Calculations on calcium oxide (100) with r2SCAN meta-GGA yield a specific surface energy of 0.79 J m-2. When CaO (Fm-3m) is measured, the mean surface energy is 1.31 J/m² (296 K, total surface energy, heat of solution).
With r2SCANh, we obtain for ordered BaZr0.75Ti0.25O3 (I4mm) a high-frequency dielectric constant of 4.52, a lowest optical phonon frequency ω_opt(Γ) of -58 cm⁻¹ and a max. Gamma-point phonon frequency (incl. LO/TO splitting) of 804 cm⁻¹.
With r2SCAN meta-GGA, we obtain for CaMgSi (Pnma) a cell volume per atom of 22.7 Å³ per atom. Experimentally, it has a volume of 22.93 Å³/atom (296 K, diffraction).
With r2SCAN meta-GGA, we obtain for the (100) surface of LaAlN2 (Pna21) a specific surface energy of 1.20 J m-2.
With r2SCAN+rVV10, we obtain for BiNd2N2 (I4/mmm) a cell volume per atom of 23.3 Å³ per atom.
With r2SCAN meta-GGA, we obtain for IrRhCa (110) (P4122) a workfunction of 3.44 eV.
Calculations on TiZrSc2N4 (R-3m) with r2SCAN with the coupling to phonons yield a γ (r2SCAN) of 8.63 mJ/(mol K²).
With r2SCAN+U, we obtain for TiPtBa2O6 (Fm-3m) an E_form of -2.60 eV per atom.
With HSE06 hybrid DFT, we obtain for silica (P21) a theoretical minimum vertical gap between the valence and conduction bands of 7.54 eV. When SiO2 (P42/mnm) is measured, the optical gap is 8.75 eV (single crystal, 290 K, optical absorption threshold).
With r2SCAN meta-GGA, we obtain for germanium nitride (P-43m) a cell volume per atom of 11.7 Å³ per atom.
Calculations on Os4ThSb12 (Im-3) (temperature: 300) with Boltzmann equation in r2SCAN yield an orientation-averaged phonon thermal conductivity at 300 K from r²SCAN Boltzmann transport calculations of 0.87 W/m-K, a κ_lat along the lowest-conductivity axis (T = 300 K, BTE, r²SCAN) of 0.87 W/m-K, a ratio of κL in the most conductive direction to that in the least conductive at 300 K (Boltzmann transport, r²SCAN) of 1.00, a mean fractional phonon linewidth ⟨Γ/ω⟩ at T = 300 K from r²SCAN of 3.4 % and a wave-like tunneling fraction of the lattice thermal conductivity at 300 K from the Boltzmann transport equation with r2SCAN of 24.25 %.
Calculations on Cr9C7N2 (P-6m2) with r2SCAN meta-GGA yield a magnetization M of 0.00 μB/atom.
Calculations on CsZnBi2 (I4/mmm) with r2SCAN meta-GGA yield a magnetization M of 0.00 μB/atom.
Calculations on BiCoO(PO4) (P21/c) with r2SCAN+U yield a largest atomic magnetic moment of 2.61 μB, a magnetization of 0.00 T and a FM stabilisation energy against the most favourable competing order of -3 meV per magnetic atom.
With HSE06 hybrid DFT, we obtain for BeKSb (P63/mmc) a theoretical electronic band gap of 1.41 eV.
Calculations on LiNa5B6O12 (11-1) (C2) with r2SCAN meta-GGA yield a specific surface energy of 0.41 J m-2.
Calculations on the (110) surface of Zn2Sn2As3P (C2) with r2SCAN+rVV10 (remark: may be polar) yield a specific surface energy of 0.96 J m-2.
With HSE06 hybrid DFT, we obtain for MoIn2O6 (P321) a theoretical minimum vertical gap between the valence and conduction bands of 3.38 eV.
With r2SCAN meta-GGA, we obtain for RhTc3Sc2 (P63/mmc) a ρ of 8.12 g/cm3, an energy above the convex hull of competing phases of 61 meV atom⁻¹, a cohesive energy of 5.85 eV per atom and a density of states at the Fermi energy of 0.56 per eV per atom.
With r2SCAN, with independent particles, we obtain for RuCoP2 (Pmn21) an Im(ñ) of the film at 193 nm of 2.70 and an optical constant n of the film at a wavelength of 193 nm of 2.32.
Calculations on Sc5O6 (C2/m) with r2SCAN meta-GGA yield a r2SCAN plasma frequency of 4.59 eV, a r2SCAN square-wire resistivity ρ (w = 8 nm, T = 300 K) of 40.7 μΩ·cm, a phonon contribution to the electrical resistivity at 77 K (Ziman formula) of 1.78 μΩ·cm, a Drude relaxation time at 300 K (r2SCAN) of 7.2 fs, a r2SCAN phonon-limited TCR at 300 K of 0.444 % per K and a ρ_max/ρ_min over crystal directions in r2SCAN of 1.48.
With G₀W₀@r2SCAN, we obtain for Sn2Cs6O7 (P21/c) (start: r²SCAN) a lowest direct r2SCAN+G0W0 bandgap of 4.85 eV and an Eg,dir − Eg (G0W0 on r2SCAN) of 0.00 eV.
Calculations on Zn15Al4O20 (I-4) with r2SCAN meta-GGA yield a compression modulus of 134 GPa.
With r2SCAN meta-GGA, we obtain for Al4Ge3O12 (C2/m) a magnetization M of 0.00 μB/atom.
With r2SCANh, we obtain for alpha-bismuth niobate a magnetization M of 0.00 μB/atom.
With Boltzmann equation in r2SCAN, we obtain for cerium oxyselenide (P-3m1) (temperature: 300) a mean relative phonon linewidth at 300 K (BTE, r2SCAN) of 2.10 % and a wave-like tunneling fraction of the lattice thermal conductivity at 300 K from the Boltzmann transport equation with r2SCAN of 1.67 %.
With HSE06 hybrid DFT, we obtain for ZrRu2Ge (Fm-3m) a smallest HSE06 direct gap between the first and second conduction bands near the band edge (up to 5 eV) of 0.23 eV.
With r2SCAN meta-GGA, we obtain for Al2Ir2OsGe5 (110) (I4/mmm) a specific surface energy of 1.45 J m-2.
With r2SCAN meta-GGA, we obtain for Os2B (10-10) (P63/mmc) a workfunction of 5.07 eV.
Calculations on zincblende ruthenium carbide with HSE06 hybrid DFT yield a theoretical electronic band gap of 1.27 eV.
With Boltzmann equation in r2SCAN, we obtain for ordered Na3BiMgHg0.5Cd0.5O6 (P2) (temperature: 300) a mean phonon thermal conductivity at 300 K calculated with the r2SCAN functional of 2.49 W/m-K, a κ_lat along the lowest-conductivity axis (T = 300 K, BTE, r²SCAN) of 2.00 W/m-K, a ratio of κL in the most conductive direction to that in the least conductive at 300 K (Boltzmann transport, r²SCAN) of 1.39, a mean fractional phonon linewidth ⟨Γ/ω⟩ at T = 300 K from r²SCAN of 3.0 % and a wave-like tunneling fraction of the lattice thermal conductivity at 300 K from the Boltzmann transport equation with r2SCAN of 15.53 %.
With GGA-PBEsol, we obtain for La4CON2 (I4/mmm) a rigidity modulus of 53 GPa and a Young's modulus of elasticity of 134 GPa.